DFT results

[HSE] CoFeNi2 [P4/mmm, No. 123]: formation energy = -0.24 eV per atom
[r²SCAN] full-Heusler Co2GaMn (remark: doubtful: it includes the strain energy of another functional's geometry): formation energy = -0.25 eV per atom [observed: formation enthalpy -120 kJ/mol (powder, 298 K, high-temperature direct synthesis calorimetry)]